BiSbSeTe2, neutral tellurium-on-selenium antisite defect in a sheet, simulation box of 35 atoms
functional: HSE
calculated widest band gap in the vicinity of the Fermi level: 1.197 eV
calculated occupied-unoccupied gap: 1.197 eV

Sb2SSeTe in R3m, bromine-for-sulfur substitution, (0001)-oriented, in-plane biaxial strain of -1.5%, 1 of 7 sites doped
functional: PBE+D3(BJ)
cell parameter a: 3.997 Å
lattice parameter c: 29.12 Å
⟨d⟩ from the doped site to its 6 NNs: 3.073 Å
change in cell volume per atom: 1.507 %

ScGaAlInO6 in R3
functional: LDA
average electron effective mass: 0.37 m0

ε-In2S3
functional: WC
cell volume per atom: 22 Å3/atom
experiment: volume 21.83 Å³/atom (diffraction)

Mo-Co compound MoCo3 in Pm-3m, (111) slab, 8.2 Å thick film
functional: r²SCAN
remark: doubtful
mean density of states in a window of roughly ±0.2 eV centred on EF: 0.745 states/eV per atom
spin polarization around the Fermi energy: -51.68 %
largest local spin magnetic moment μ_spin: 1.048 μB

NbSnS4 (niobium tin sulfide) in P2/m, sheet, number of layers: 2
functional: GGA-PBEsol
mean density of states in a window of roughly ±0.2 eV centred on EF: 0.419 states/eV per atom

Ti3NiO6 (titanium nickel oxide) in R3, magnesium-for-titanium substitution (site 3 of 3), on 1 of 12 sublattice sites
functional: GGA-PBE
cell parameter a: 5.071 Å
lattice parameter c: 14.06 Å
⟨d⟩ from the doped site to its 6 NNs: 2.111 Å
change in cell volume per atom: -0.018 %

Ta6CN2 in P312, neutral tantalum-site vacancy, 27-atom cell, chemical potentials of the pure elements
functional: PET-OMAD-S (machine-learned potential)
energy of formation: 3.3 eV

Al2BN3, sheet
functional: PW91
IP: 5.4 eV

(11-20) Al2NP surface in R3m, 8.6 Å thick film
functional: PBE+D3
IP: 5.0 eV

(10-10) 4H-Ge surface in P6_3/mmc, film thickness: 13.9 Å, termination: H
functional: HSE
conduction band minimum below the vacuum level: 3.3 eV

Mo4FeCoB4 (molybdenum iron cobalt boride) in P4/m
functional: PET-OMat-S (machine-learned potential)
bulk modulus B: 276 GPa

TiPt3Si4 (titanium platinum silicide) in Pm, germanium-for-silicon substitution (site 1 of 4), on 1 of 16 sublattice sites
functional: r²SCAN
cell parameter a: 5.544 Å
lattice parameter b: 3.579 Å
lattice parameter c: 6.204 Å
⟨d⟩ from the doped site to its 8 NNs: 2.666 Å
change in cell volume per atom: 0.643 %

(010) In2GaAs2Sb surface in Cm, 4.3 Å thick film
functional: PET-OMat-S+D3(BJ) (machine-learned potential)
surface energy σ: 0.5 J m⁻²

SiGe in P6_3mc, bismuth-for-germanium substitution (site 1 of 2), on 1 of 16 sublattice sites
functional: GGA-PBEsol
substitution energy: 1.4 eV

C4Si in R-3m, neutral carbon-site vacancy (site 4 of 4), simulation box of 70 atoms
functional: r2SCAN+rVV10
remark: doubtful: the moment doesn't fit the electron count, so bands are partly filled on this k-mesh
net magnetic moment of the simulation cell (spin only): 2.444 μB
largest local spin magnetic moment μ_spin: 0.298 μB

NaGdO2 (sodium gadolinium oxide) in I4_1/amd, (001) slab, 10.6 Å thick film
functional: GGA-PBE
conduction band minimum below the vacuum level: 1.4 eV

Mo3CrS4Se4 in P3m1, Sb substituting for Mo (next to 6 S), 1 in 9
functional: LDA
calculated occupied-unoccupied gap: 0.000 eV

Th2CoN3 (thorium cobalt nitride) in Immm, (100) slab, 7.0 Å thick film
functional: r²SCAN
mean density of states in a window of roughly ±0.2 eV centred on EF: 0.255 states/eV per atom
spin polarization around the Fermi energy: -2.72 %

Sb2SeTe2 in R3m, sheet, 1 layer thick
functional: r2SCAN+rVV10
remark: doubtful
IP: 5.6 eV

(110) cubic GaAs surface, 8.0 Å thick film
functional: PBE+D3(BJ)
IP: 4.9 eV
experiment: ionisation energy 5.47 eV ((110) face, 300 K, photoelectric threshold)

AlSe (aluminum selenide) in C2/m, sheet, number of layers: 2
functional: r2SCAN+D3(BJ)
remark: doubtful
mean layer spacing: 5.668 Å

RbFe2As2 (rubidium iron arsenide) in I4/mmm, potassium-for-rubidium substitution, on 1 of 5 sublattice sites
functional: GGA-PBEsol
cell parameter a: 3.693 Å
lattice parameter c: 14.40 Å
⟨d⟩ from the doped site to its 20 NNs: 3.725 Å
change in cell volume per atom: -0.815 %

Cs2Y2Cd2Te5Se in Amm2
functional: GGA-PBE
mean Te–neighbor distance (3 nearest neighbors): 3.013 Å